First-principles data

PBEsol+SOC predicts that tetragonal Ta5WCo4 in P4/mmm has a calculated band gap of 0.00 eV.
r²SCAN predicts that tetragonal TiVO4 in I-4m2 ((001)-plane biaxial strain: +0.75%) has an electronic density of states near the Fermi level (within about 0.2 eV) of 0.525 states/eV per atom, a spin polarization around the Fermi energy of 99.96 %, a maximum local spin moment of 1.047 μ_B, a strain-induced change in total energy of 1.118 meV atom⁻¹ and an average in-plane stress (σxx + σyy)/2 (tensile > 0) of 2.390 GPa.
HSE06 predicts that Sc2S3 in Fddd (+1.2% biaxial strain in the (001) plane) (remark: doubtful) has an effective mass of electrons of 0.47 mₑ.
revPBE0 predicts that monoclinic C6H5ClN2O2 in Pc (at a pressure of 1.5 GPa) has a calculated smallest valence-to-conduction band gap at the same k-point of 3.072 eV.
HISS predicts that cubic Y4Po3Te in Pm-3m has an electronic density of states near the Fermi level (within about 0.2 eV) of 0.673 states/eV per atom.
rMS-RPBEl predicts that monoclinic HfTaNb2W4 in C2/m has a calculated band gap of 0.00 eV.
PET-MAD-S 1.6 (machine-learned potential) predicts that orthorhombic TiNb2Mo3 in Cmmm has a bulk elastic modulus of 149 GPa.
HSE06@PBE gives CdMgSe2 in P3m1 (+3.6% shear strain between [11-20] and [1-100]) a calculated smallest valence-to-conduction band gap at the same k-point of 2.008 eV.
vdW-DF gives 6H-ZnS in P63mc (-2% biaxial strain in the (10-10) plane) a calculated band gap of 2.09 eV. When unstrained ZnS (6H, P63mc) is measured, the band gap is 3.84 eV.
r²SCAN predicts that cubic Sr2VGeO6 in Fm-3m (applied [001]–[110] shear of +0.75%) has a magnetic moment of 0.10 μ_B/atom.
PBEsol predicts that IrPd in I41/amd has an elastic tensor component C13 of 228.8 GPa, an elastic tensor component C33 of 447.2 GPa, an elastic tensor component C44 of 158.4 GPa, a Poisson's ratio (Voigt–Reuss–Hill average) of 0.305, a polycrystalline longitudinal sound velocity of 5.213 km/s and a transverse acoustic velocity vT in polycrystalline form of 2.759 km/s.
AM05 predicts that Mg4Pt3Cd in P4/mmm (remark: doubtful: it includes the strain energy of another functional's geometry) has an E_form of -0.61 eV/atom.
GAM predicts that PuSi in Fm-3m (remark: not the ground state) has a magnetic moment of 2.86 μ_B/atom. Experiment gives PuSi (Pnma) a saturation moment per atom of 0.165 μB (saturation magnetisation).
PBEsol predicts that orthorhombic YSc2Pb4 in Immm (remark: without LO-TO splitting) has a highest optical phonon frequency at Γ of 232 cm-1.
BLYP gives Ta5Mn4Ni in P4/mmm an electronic density of states near the Fermi level (within about 0.2 eV) of 0.618 states/eV per atom.
LDA predicts that tetragonal Zn2SnSiP4 in I-4 has a ΘD (elastic) of 416.9 K.
r²SCAN gives trigonal Pd9Pb2Ge in P-3m1 (in the Pd9SnPb2 lattice) a calculated band gap of 0.00 eV.
LDA (VWN) predicts that rhombohedral La3Pt7Pd2 in R-3m has an electronic density of states near the Fermi level (within about 0.4 eV) of 0.649 states/eV per atom.
r²SCAN predicts that VCoSi in R-3m has a calculated smallest valence-to-conduction band gap at the same k-point of 0.363 eV.
PBEsol predicts that tetragonal CoNi5Cu4 in P4/mmm (-2.4% strain along [100], no Poisson relaxation) has a maximum local spin moment of 1.629 μ_B and a σ (uniaxial, tension positive) of -9.328 GPa.
HSE06 predicts that monoclinic Be2Ge2P3Sb in C2 has a calculated band gap of 1.06 eV.
LAK gives VSi4C5 in R3m (remark: doubtful: it includes the strain energy of another functional's geometry) an E_form of -0.16 eV/atom.
MACE-MPA-0 (machine-learned potential) gives Ti2FeIr2CuGa2 in P-4m2 (-1.5% biaxial strain in the (001) plane) a cell volume per atom of 13.6 Å³/atom.
r²SCAN predicts that monoclinic YWAs3 in P2_1/m has a ρ_calc of 5.482 g/cc, an average nearest-neighbor distance of 2.497 Å, a cell length a of 7.363 Å, a b of 4.276 Å, a lattice parameter c of 10.06 Å and a β angle of the conventional unit cell of 107.9 degrees.